Experimentally, BaZrS3 (Pnma) has a band gap of 1.7 eV (distorted perovskite, powder, photoluminescence and diffuse reflectance). According to PBE0, perovskite BaZrS3 in Pnma (on the r2SCAN+rVV10 structure) has a calculated bandgap energy of 2.46 eV. As measured, CdSc2S4 (Fd-3m) has an optical gap of 2.3 eV (spinel, optical absorption). According to LC-ωPBE, spinel CdSc2S4 (on the r2SCAN structure) has a calculated bandgap energy of 6.77 eV. As measured, Tl2O3 (Ia-3) has a band gap of 1.6 eV (avicennite). According to HLE17, avicennite (thallic oxide) (on the r2SCAN structure) has a calculated bandgap energy of 0.00 eV. In the lab, K2Ti6O13 (C2/m) shows a band gap of 3.5 eV (powder). According to HSEsol, jeppeite (K2Ti6O13) in C2/m has a calculated bandgap energy of 4.59 eV.